Calculated properties

formula & space group & case & functional & result & experiment \\
\hline
(104) tetragonal Mn3Cu surface & P4/nmm & - & r2SCAN & specific surface energy 1.6 J/m^2 & - \\
LaWN3 & R3c & - & HSE06 & calculated band gap 2.1 eV & band gap 1.2 eV (powder) \\
orthorhombic Sr2Mn2O4Se & Pnma & - & r2SCAN & bulk elastic modulus 75 GPa & - \\
rhombohedral Ni15VSi8O32 & R-3m & - & r2SCAN+U & bulk elastic modulus 223 GPa & - \\
rhombohedral LuCuO2 & R-3m & - & r2SCAN & mass per unit volume 7.76 g/cm^3; energy relative to competing phases 31 meV per atom; cohesive energy (E_coh) 6.05 eV/atom & - \\
ThPd5Cd2 & I4/mmm & (001) surface, sites: 1 & RPA, on RPBE's structures & hydrogen adsorption energy in the random phase approximation -0.09 eV & - \\
monoclinic CrRh2Se4 & C2/m & - & r2SCAN & mass per unit volume 7.06 g/cm^3; energy relative to competing phases 42 meV per atom; DOS(EF) 0.24 per eV per atom & - \\
Ti5CN3 & R-3m & - & r2SCAN & E_f -1.5 eV/atom & - \\